Calculated properties

Y2Si2O7 (space group P2/c) by r²SCAN+rVV10 → cell volume per atom 12.4 A^3/atom [observed: Y2Si2O7 (C2/m): volume = 12.91 Å³/atom (100 K, diffraction)]